r2SCAN run on orthorhombic InPdV2Nb2 (space group Cmm2) finished: lattice constant a = 3.368 Å, lattice constant b = 13.72 Å, lattice constant c = 8.492 Å, density = 8.613 g/cm³, mean distance to the nearest neighbour = 2.655 Å, shortest distance from Pd to its first shell of neighbours = 2.674 Å
r2SCAN run on tetragonal Ni3P (space group I-4) finished: lattice constant a = 8.868 Å, lattice constant c = 4.325 Å, density = 8.085 g/cm³, mean distance to the nearest neighbour = 2.210 Å, shortest distance from Ni to its first shell of neighbours = 2.191 Å, longest distance from Ni to its first shell of neighbours = 2.934 Å [experimental value: a = 8.956 Å (Ni3P type, annealed at 850 °C, in Ni-P-Sn multiphase sample, XRD), density 7.66 g/cm³ (X-ray)]
r2SCAN run on hexagonal AlGaPd2Cd4 (space group P-6m2) finished: lattice constant a = 4.401 Å, lattice constant c = 8.812 Å, density = 8.530 g/cm³, mean distance to the nearest neighbour = 2.713 Å, shortest distance from Pd to its first shell of neighbours = 2.541 Å, longest distance from Pd to its first shell of neighbours = 2.963 Å
PBEsol run on Cd2Zn4S3Se3 (space group P3m1) finished: lattice constant a = 3.967 Å, lattice constant c = 19.85 Å, density = 5.029 g/cm³, mean distance to the nearest neighbour = 2.409 Å
r2SCAN+rVV10 run on rhombohedral WAg2Br6 (space group R-3), (0001) plane strained biaxially by +1.5% finished: lattice constant a = 7.009 Å, lattice constant c = 17.28 Å, density = 5.956 g/cm³, mean distance to the nearest neighbour = 2.584 Å, shortest distance from Br to its first shell of neighbours = 2.523 Å, longest distance from Br to its first shell of neighbours = 2.987 Å
HSE06 run on MgCl2, 2D sheet finished: lattice constant a = 3.640 Å, mean distance to the nearest neighbour = 2.504 Å, height between the outermost atoms = 2.722 Å, shortest distance from Cl to its first shell of neighbours = 2.504 Å, longest distance from Cl to its first shell of neighbours = 2.504 Å
r2SCAN run on Ti8Ir (space group I4/mmm) finished: lattice constant a = 9.843 Å, lattice constant c = 3.061 Å, density = 6.441 g/cm³, mean distance to the nearest neighbour = 2.726 Å, shortest distance from Ti to its first shell of neighbours = 2.701 Å, longest distance from Ti to its first shell of neighbours = 3.348 Å
r2SCAN+D3(BJ) run on triclinic C8H10ClN3O (space group P-1), at 0.5 GPa finished: lattice constant a = 6.915 Å, lattice constant b = 8.307 Å, lattice constant c = 8.505 Å, density = 1.508 g/cm³, mean distance to the nearest neighbour = 1.137 Å, shortest distance from N to its first shell of neighbours = 1.021 Å
r2SCAN run on tetragonal Cu2Ni5V (space group I4/mmm), (001) plane strained biaxially by -1.2% finished: lattice constant a = 3.514 Å, lattice constant c = 14.02 Å, density = 9.045 g/cm³, mean distance to the nearest neighbour = 2.462 Å, shortest distance from Ni to its first shell of neighbours = 2.454 Å, longest distance from Ni to its first shell of neighbours = 2.527 Å
rev-vdW-DF2 run on tetragonal Sn5MgO6 (space group P4mm), at 6 GPa finished: lattice constant a = 3.815 Å, lattice constant c = 12.73 Å, density = 6.396 g/cm³, mean distance to the nearest neighbour = 2.154 Å, shortest distance from Sn to its first shell of neighbours = 2.208 Å, longest distance from Sn to its first shell of neighbours = 2.240 Å
r2SCAN run on monoclinic Pd4Nb4Si3Ge (space group Pm), ε_[010] = -2.4%, uniaxial finished: lattice constant a = 6.560 Å, lattice constant b = 3.671 Å, lattice constant c = 7.577 Å, density = 8.683 g/cm³, mean distance to the nearest neighbour = 2.507 Å, shortest distance from Pd to its first shell of neighbours = 2.383 Å
r2SCAN run on In6AlSb7 (space group R3m), -0.75% uniaxial strain along [1-100] finished: lattice constant a = 4.577 Å, lattice constant c = 78.91 Å, density = 5.429 g/cm³, mean distance to the nearest neighbour = 2.794 Å, shortest distance from In to its first shell of neighbours = 2.818 Å, longest distance from In to its first shell of neighbours = 2.847 Å
r2SCAN run on benitoite-type BaSi4O9 finished: lattice constant a = 6.512 Å, lattice constant c = 9.383 Å, density = 3.794 g/cm³, mean distance to the nearest neighbour = 1.708 Å
r2SCAN run on trigonal Ti2VSi3C6 (space group P3m1), at 6 GPa finished: lattice constant a = 3.136 Å, lattice constant c = 15.69 Å, density = 3.765 g/cm³, mean distance to the nearest neighbour = 1.904 Å, shortest distance from Si to its first shell of neighbours = 1.867 Å, longest distance from Si to its first shell of neighbours = 1.903 Å
r2SCAN run on hexagonal GaAu2Mg (space group P6_3/mmc), (11-20) plane strained biaxially by +1% finished: lattice constant a = 4.401 Å, lattice constant c = 8.786 Å, density = 11.11 g/cm³, mean distance to the nearest neighbour = 2.702 Å, shortest distance from Ga to its first shell of neighbours = 2.641 Å, longest distance from Ga to its first shell of neighbours = 2.672 Å [experimental value: unstrained GaAu2Mg (P63/mmc): a = 4.402, c = 8.54 Å (297 K, X-ray diffraction)]
PBEsol run on tetragonal La2SmO4Cl (space group P4/mmm) finished: lattice constant a = 3.986 Å, lattice constant c = 9.128 Å, density = 6.042 g/cm³, mean distance to the nearest neighbour = 2.438 Å
r2SCAN run on Mg2Cd3Se3Te2 (space group R3m), -1.5% biaxial strain in the (10-10) plane finished: lattice constant a = 4.454 Å, lattice constant c = 53.13 Å, density = 4.868 g/cm³, mean distance to the nearest neighbour = 2.643 Å, shortest distance from Mg to its first shell of neighbours = 2.548 Å, longest distance from Mg to its first shell of neighbours = 2.737 Å
r2SCAN run on orthorhombic Co5WTa2 (space group Pmmm) finished: lattice constant a = 3.620 Å, lattice constant b = 3.650 Å, lattice constant c = 7.600 Å, density = 13.90 g/cm³, mean distance to the nearest neighbour = 2.548 Å, shortest distance from Co to its first shell of neighbours = 2.526 Å
r2SCAN+D3(BJ) run on monoclinic VMgI4 (space group P2/m) finished: lattice constant a = 6.808 Å, lattice constant b = 4.116 Å, lattice constant c = 7.107 Å, density = 4.860 g/cm³, mean distance to the nearest neighbour = 2.864 Å, β of the conventional cell = 90.01 °
PBEsol run on Pb3Sn2S3Te2 (space group R3m) finished: lattice constant a = 4.281 Å, lattice constant c = 52.29 Å, density = 7.266 g/cm³, mean distance to the nearest neighbour = 2.966 Å
HSE06 run on orthorhombic InAlGa4N6 (space group Cmmm), ε_[001] = -0.8%, uniaxial finished: lattice constant a = 4.305 Å, lattice constant b = 12.76 Å, lattice constant c = 4.251 Å, density = 7.180 g/cm³, mean distance to the nearest neighbour = 2.068 Å, shortest distance from Ga to its first shell of neighbours = 2.002 Å
r2SCAN+rVV10 run on orthorhombic CrFCl2 (space group Immm), (001) plane strained biaxially by +2% finished: lattice constant a = 3.446 Å, lattice constant b = 3.911 Å, lattice constant c = 11.28 Å, density = 3.099 g/cm³, mean distance to the nearest neighbour = 2.151 Å, shortest distance from Cr to its first shell of neighbours = 1.955 Å
r2SCAN run on cubic Mn7LaO12, at 4 GPa finished: lattice constant a = 7.415 Å, density = 5.828 g/cm³, mean distance to the nearest neighbour = 1.976 Å, shortest distance from La to its first shell of neighbours = 2.639 Å, longest distance from La to its first shell of neighbours = 2.639 Å, change in volume = -1.856 %
r2SCAN run on rhombohedral AlScYLaO6 (space group R3) finished: lattice constant a = 5.617 Å, lattice constant c = 13.63 Å, density = 5.294 g/cm³, mean distance to the nearest neighbour = 2.024 Å, shortest distance from La to its first shell of neighbours = 2.312 Å, longest distance from La to its first shell of neighbours = 2.312 Å
r2SCAN run on Hg3ZnS2Te2 (space group P3m1), +1.2% biaxial strain in the (0001) plane finished: lattice constant a = 4.387 Å, lattice constant c = 14.14 Å, density = 6.952 g/cm³, mean distance to the nearest neighbour = 2.565 Å, shortest distance from Te to its first shell of neighbours = 2.677 Å, longest distance from Te to its first shell of neighbours = 2.825 Å
HSE06 run on trigonal NiCs2TeO6 (space group P-3m1), at 8 GPa finished: lattice constant a = 6.029 Å, lattice constant c = 4.963 Å, density = 5.825 g/cm³, mean distance to the nearest neighbour = 2.112 Å, shortest distance from Ni to its first shell of neighbours = 1.877 Å, longest distance from Ni to its first shell of neighbours = 1.877 Å
r2SCAN run on Lu2OS2 (space group P21/c) finished: lattice constant a = 8.133 Å, lattice constant b = 6.738 Å, lattice constant c = 6.756 Å, density = 7.824 g/cm³, mean distance to the nearest neighbour = 2.401 Å, β of the conventional cell = 99.52 °
r2SCAN run on InB3N4 (space group Cm) finished: lattice constant a = 6.628 Å, lattice constant b = 2.632 Å, lattice constant c = 9.629 Å, density = 4.113 g/cm³, mean distance to the nearest neighbour = 1.539 Å, β of the conventional cell = 102.3 °
r2SCAN run on trigonal TiLiNaF6 (space group P312) finished: lattice constant a = 5.077 Å, lattice constant c = 4.541 Å, density = 3.141 g/cm³, mean distance to the nearest neighbour = 1.940 Å
r2SCAN run on orthorhombic GaZr3N (space group Cmcm), ε_[001] = -2%, uniaxial finished: lattice constant a = 3.415 Å, lattice constant b = 11.48 Å, lattice constant c = 8.673 Å, density = 6.979 g/cm³, mean distance to the nearest neighbour = 2.374 Å, shortest distance from Ga to its first shell of neighbours = 2.796 Å
r2SCAN run on tetragonal GaRuMn2 (space group P4/mmm), at 2 GPa finished: lattice constant a = 3.678 Å, lattice constant c = 4.013 Å, density = 8.587 g/cm³, mean distance to the nearest neighbour = 2.601 Å, shortest distance from Ga to its first shell of neighbours = 2.601 Å, longest distance from Ga to its first shell of neighbours = 2.722 Å
r2SCAN run on tetragonal Cr4Ta5 (space group I4/mmm), (110) plane strained biaxially by -3% finished: lattice constant a = 9.394 Å, lattice constant c = 3.001 Å, density = 13.98 g/cm³, mean distance to the nearest neighbour = 2.541 Å, shortest distance from Cr to its first shell of neighbours = 2.482 Å, longest distance from Cr to its first shell of neighbours = 3.230 Å